Calculated properties

| Crystal | Space group | System | Functional | Result | experiment |
|---|---|---|---|---|---|
| Ag6Sn | R-3m | - | HSE06 | DOS within ~0.2 eV of EF 0.231 states/eV per atom | - |
| ilmenite-type TiNiO3 | - | -2% uniaxial strain along [0001] | HSE06 | volume 9.9 Å3/atom | unstrained TiNiO3 (R-3): volume 10.08 Å³/atom (diffraction) |
| CdBa2As2 | Ibam, no. 72 | - | GLLB-SC | effective mass of electrons 0.55 m₀ | - |
| hcp Fe | P6_3/mmc, no. 194 | - | optB88-vdW | volume 10.1 Å3/atom | Fe (Im-3m): volume 11.78 Å³/atom (298 K, diffraction) |